Calculated properties

Task: estimate the PBEsol result for MnFeNi (space group I4mm) (+0.75% biaxial strain in the (001) plane).
Answer: theoretical band gap 0.00 eV

Task: estimate the optB88-vdW result for CdCl6Ge2 (space group P-3m1, No. 164).
Answer: mean electron mass 0.48 m_e

Task: estimate the PBE result for a sheet of GeS (+1.2% biaxial strain in its plane).
Answer: hole mass (harmonic mean over directions) 0.808 m_e, energy relative to the unstrained cell 1.564 meV/atom and mean in-plane stress, positive in tension 0.498 N/m

Q: What does HSE06@PBE give for Ge3S2SeSn3Te3 (space group Cm, No. 8)?
A: The theoretical smallest direct gap is 0.762 eV.

Task: estimate the revTPSS result for Fe3NiP4 (space group Pm, No. 6) (uniaxial strain ∥ [100]: -1.5%).
Answer: volume 11.1 Å³/atom

Q: What does GFN1-xTB (tight binding) give for Ge2Si3Sn (space group Imm2, No. 44)?
A: The elastic Debye temperature is 324.9 K.

Q: What does MACE-MPA-0 (machine-learned potential) give for B2Fe2Zn (space group Cmmm, No. 65)?
A: The bulk modulus is 182 GPa.

Experimentally, GaN (P63mc) has a Young's modulus of 294 GPa and a Poisson's ratio of 0.183 (298 K). Experimentally, GaN (wurtzite, P63mc) has a shear modulus of 121 GPa (single crystal, indentation).
Q: What does SevenNet-l3i5 (machine-learned potential) give for B1 gallium nitride?
A: The shear modulus (Hill average) is 100.7 GPa, the Young's modulus (Hill average) is 260.3 GPa, the elastic constant C11 is 272.3 GPa, the elastic constant C12 is 177.8 GPa, the elastic constant C44 is 166.1 GPa and the Poisson's ratio (Hill average) is 0.293.

Q: What does WC give for Ba2GaO6Ta (space group P4/mmm, No. 123)?
A: The hole mass (harmonic mean over directions) is 1.374 m_e.

Q: What does PBE give for potassium hexafluorostannate (space group P-3m1, No. 164)?
A: The density is 3.461 g/cm³, the mean distance to the nearest neighbour is 2.192 Å, the lattice constant a is 6.004 Å, the lattice constant c is 4.779 Å and the mean distance from the K site to its 12 nearest neighbours is 3.005 Å.

Task: estimate the PBEsol+D3(BJ) result for ordered Cd0.75Zn0.25S (space group Cmmm, No. 65) (remark: doubtful: it includes the strain energy of another functional's geometry).
Answer: energy of formation -0.63 eV/atom

Task: estimate the MACE-MPA-0 (machine-learned potential) result for Mg3Sb2P4 (space group P-43m) (+3.6% biaxial strain in the (001) plane, other dimensions held).
Answer: energy relative to the unstrained cell 21.12 meV/atom and mean in-plane stress, positive in tension 3.537 GPa

In experiments on Cl5Pb2Rb (monoclinic, P21/c) at ambient pressure, the band gap is 4.83 eV.
Q: What does r²SCAN0 give for Cl5Pb2Rb (space group I4/mcm, No. 140) (under 3 GPa)?
A: The theoretical smallest direct gap is 5.697 eV.

Task: estimate the PET-MAD-S 1.6 (machine-learned potential) result for ClFLi2 (space group P4/mmm, No. 123).
Answer: shear modulus (Hill average) 29.46 GPa, Young's modulus (Hill average) 72.01 GPa, elastic constant C11 89.84 GPa, elastic constant C12 12.38 GPa, elastic constant C13 24.04 GPa and elastic constant C33 88.87 GPa

Task: estimate the PBEsol result for Ca4OPSb (space group I4mm, No. 107) (biaxially strained by +0.8% in the (001) plane).
Answer: lattice constant a 4.563 Å, lattice constant c 15.79 Å, density 3.324 g/cm³, mean distance to the nearest neighbour 2.572 Å, shortest distance from P to its first shell of neighbours 2.866 Å and longest distance from P to its first shell of neighbours 3.264 Å

Task: estimate the vdW-DF2 result for alpha-zirconium (remark: without LO-TO splitting).
Answer: top optical phonon 149 cm-1

Q: What does PBE give for CoNiPt (space group Imm2, No. 44) (biaxially strained by +1% in the (001) plane)?
A: The net moment is 0.98 μB/atom.

Q: What does PBE give for MoW5 (space group Cmmm, No. 65) (uniaxial strain ∥ [100]: -2%)?
A: The volume is 15.9 Å³/atom.

Task: estimate the MACE-MPA-0 (machine-learned potential) result for C2SiW (space group R3m, No. 160).
Answer: bulk modulus 176 GPa

Measurements on K2PdBr4 (P4/mmm) find a formation enthalpy of -938.1 kJ/mol (298.15 K, National Bureau of Standards selected thermochemical value).
Q: What does PBEsol give for potassium tetrabromopalladate(II) (space group P4/mmm, No. 123)?
A: The energy of formation is -1.29 eV/atom.

Q: What does PBE give for a freestanding sheet of Se4SnTi (+0.8% equibiaxial in-plane strain)?
A: The mean distance to the nearest neighbour is 2.621 Å, the height between the outermost atoms is 3.129 Å, the shortest distance from Ti to its first shell of neighbours is 2.599 Å and the longest distance from Ti to its first shell of neighbours is 2.604 Å.

Experimentally, Ir (Fm-3m) has a bulk modulus of 355 GPa (fcc, 300 K).
Q: What does PBE give for fcc iridium (space group Fm-3m, No. 225)?
A: The bulk modulus is 351 GPa.

Q: What does PBE give for CuAu-ordered Ga2PAs (space group P-4m2) (+0.5% biaxial strain in the (001) plane)?
A: The lowest optical phonon at the zone centre (negative if imaginary) is 89.48 cm⁻¹.

Task: estimate the r2SCAN result for Hf2ZrTiO8 (space group R3m).
Answer: lattice constant a 3.555 Å, lattice constant c 34.36 Å, density 8.267 g/cm³ and mean distance to the nearest neighbour 2.131 Å